Simulation summary

In the lab, MnNiSb (F-43m) shows a volume of 17.16 Å³/atom (diffraction). half-Heusler MnNiSb was studied in rVV10, where its atomic volume equals 17.6 A^3/atom. Within LAK, A15 V3Ge in Pm-3n (remark: in its own antiferromagnetic order) is found to have a magnetic moment of 0.00 Bohr magnetons per atom. Experiment gives Co2TiAl (Fm-3m) a formation enthalpy of -220 kJ/mol (powder, 298 K, high-temperature direct synthesis calorimetry). Heusler Co2TiAl was studied in MACE-MPA-0 (a learned potential that was trained on PBE), at its own relaxed structure and not DFT's, where its E_form equals -0.62 eV atom⁻¹. Measurements on FeSi2 (Cmce) find a Debye temperature of 618 K (β, powder, 300 to 850 K, from temperature dependence of Mössbauer absorption area, Mössbauer f-factor). β-iron disilicide was studied in MS2, where its P-wave velocity equals 8.57 km/s, its shear sound velocity equals 5.18 km/s and its Debye temperature equals 741 K.